Calculated properties

1. Tl3VSeS3 (space group R3m, No. 160): GGA-PBEsol directionally averaged hole effective mass (harmonic mean) 0.793 m_e, G_VRH 9.10 GPa, E_Hill 24.63 GPa, max. Γ phonon freq. (computed cell) 471.4 1/cm, ΔE_mix vs. I-43m Tl3VS4 and I-43m Tl3VSe4 -1.307 meV atom⁻¹, isotropic Poisson ratio (VRH) 0.353
2. Nb6Cr (space group C2/m, No. 12), uniaxial [100] strain of -1%: GFN1-xTB (tight binding) energy difference ΔE with respect to the unstrained lattice 0.528 meV atom⁻¹, uniaxial stress (tension positive) -0.951 GPa
3. Cd3ZnSe4 (space group R3m, No. 160), using the Cd3ZnS4 cell parameters: r2SCAN+D4 one-third of the trace of the high-frequency dielectric tensor 6.435, directionally averaged long-wavelength refractive index 2.537
4. CdHg3S4 (space group P-43m, No. 215): HSE06 hybrid DFT computed bandgap 0.8 eV
5. PbCd3S4 (space group I-42m, No. 121): DFT-LDA directionally averaged hole effective mass (harmonic mean) 0.965 m_e
6. La2CP3 (space group Imm2, No. 44): r2SCAN meta-GGA formation enthalpy -0.8 eV atom⁻¹
7. NaBaZr2O6 (space group P4/mmm, No. 123): HSE06 hybrid DFT N(E) within ~0.2 eV of EF 0.442 states/eV per atom
8. wurtzite ZnS (space group P6_3mc, No. 186): GGA-PBEsol V/N 19 Å3/atom [experiment: volume 19.81 Å³/atom (diffraction)]
9. GaS (space group R3m, No. 160): PBEsol+D3(BJ) formation enthalpy -0.7 eV atom⁻¹ [experiment: GaS (P63/mmc): formation enthalpy -210 kJ/mol (298 K, thermochemical tables)]
10. AlIn3P2AsSb (space group P1): HSE06 hybrid DFT wavenumber of the lowest-lying optical phonon at the Brillouin zone centre (negative if imaginary) 62.28 1/cm
11. Sr3Al2S6 (space group I4/mmm): GGA-PBEsol (remark: without LO-TO splitting) maximum zone-center phonon frequency (no LO-TO splitting) 490 1/cm
12. Cu2CdIn2Se3S2 (space group Cm): GGA-PBEsol formation enthalpy -0.5 eV atom⁻¹
13. Ca4Cl5F3 (space group Pm, No. 6): EV93 (remark: doubtful) directionally averaged hole effective mass (harmonic mean) 4.464 m_e
14. LaPtGa3 (space group I4mm): r2SCAN meta-GGA N(E) within ~0.2 eV of EF 0.422 states/eV per atom
15. MgHg2ZnS4 (space group R3m, No. 160): r2SCAN+D3(BJ)-ATM conduction-band effective mass 0.13 m_e
16. ZrTaMo2 (space group Fm-3m, No. 225): PBEsol+DMFT long-time d-shell moment in the paramagnet (maximum over sites) 0.156 Bohr magnetons, largest instantaneous d-shell magnetic moment 1.766 Bohr magnetons, ratio of the quasiparticle effective mass to the band mass 1.095
17. InAl2BAs4 (space group R3m, No. 160): r2SCAN meta-GGA formation enthalpy -0.2 eV atom⁻¹
18. Sn5GeS2Se2Te2 (space group Cm, No. 8): MACE-MPA-0 (machine-learned potential) max. Γ phonon freq. (computed cell) 201.8 1/cm
19. Al2TaC3 (space group P-3m1, No. 164), under biaxial strain of +2% in the (10-10) plane, other dimensions fixed: r2SCAN meta-GGA N(E) within ~0.2 eV of EF 0.278 states/eV per atom, energy difference ΔE with respect to the unstrained lattice 13.69 meV atom⁻¹, mean biaxial stress (tension positive) 10.18 GPa
20. Y3LiNiCuAl3 (space group P-6, No. 174): r2SCAN meta-GGA electrical resistivity at 300 K 48 micro-ohm cm
21. HfNbSi2CGe3 (space group Cm, No. 8): HSE06 hybrid DFT V/N 17 Å3/atom
22. Fr2Se2S (space group Cmc2_1, No. 36): rMS-RPBEl (remark: doubtful: it relaxed to a cell whose proportions differ from the given one's by over 8%) directionally averaged hole effective mass (harmonic mean) 4.998 m_e, ΔE_mix vs. Cmc21 Fr2Se3 and Cmc21 Fr2S3 19.78 meV atom⁻¹
23. LaAu2Cu2 (space group I4/mmm, No. 139): HSE06 hybrid DFT V/N 20 Å3/atom
24. VAg3 (space group Pm-3m, No. 221): MS1 magnetic moment per atom 0.8 μB/atom
25. Rb4BeP2 (space group R-3m, No. 166): r2SCAN meta-GGA formation enthalpy -0.5 eV atom⁻¹
26. Ca2MgPAs (space group Cmc2_1, No. 36), (010) in-plane biaxial strain of +1.6%: WC energy difference ΔE with respect to the unstrained lattice 3.713 meV atom⁻¹, mean biaxial stress (tension positive) 1.504 GPa
27. monoclinic Cu2SiS3, +1.8% [010]/[100] shear strain: HSE06 hybrid DFT wavenumber of the lowest-lying optical phonon at the Brillouin zone centre (negative if imaginary) 64.11 1/cm
28. Al3GaN3P (space group Cm): r2SCAN meta-GGA conduction-band effective mass 0.28 m_e
29. Y6CoO12 (space group R-3, No. 148), using the Sc6CoO12 cell parameters: HSE06 hybrid DFT N(E) within ~0.4 eV of EF 0.148 states/eV per atom, spin polarization near the Fermi level -97.44 %
30. B4P3Sb (space group Amm2, No. 38), uniaxial [001] strain of +0.75%: r2SCAN meta-GGA lattice parameter a 3.327 Å, lattice parameter b 6.674 Å, unit-cell parameter c 9.541 Å, density 4.044 g/cm3, mean nearest-neighbor separation 1.994 Å, distance from antimony to the closest atom in its first coordination shell 2.153 Å
31. YTaC2 (space group R-3m, No. 166): r2SCAN+SOC V/N 13 Å3/atom
32. magnesite (MgCO3) (space group R-3c), -4.5% uniaxial strain along [1-100]: HSE06+BSE binding energy of the first direct exciton 3.315 eV, lowest bright exciton energy 5.625 eV, BSE refractive index at 589 nm 1.713 [experiment: unstrained MgCO3 (magnesite, R-3c): refractive index 1.65 (at 589 nm, mean of the principal indices)]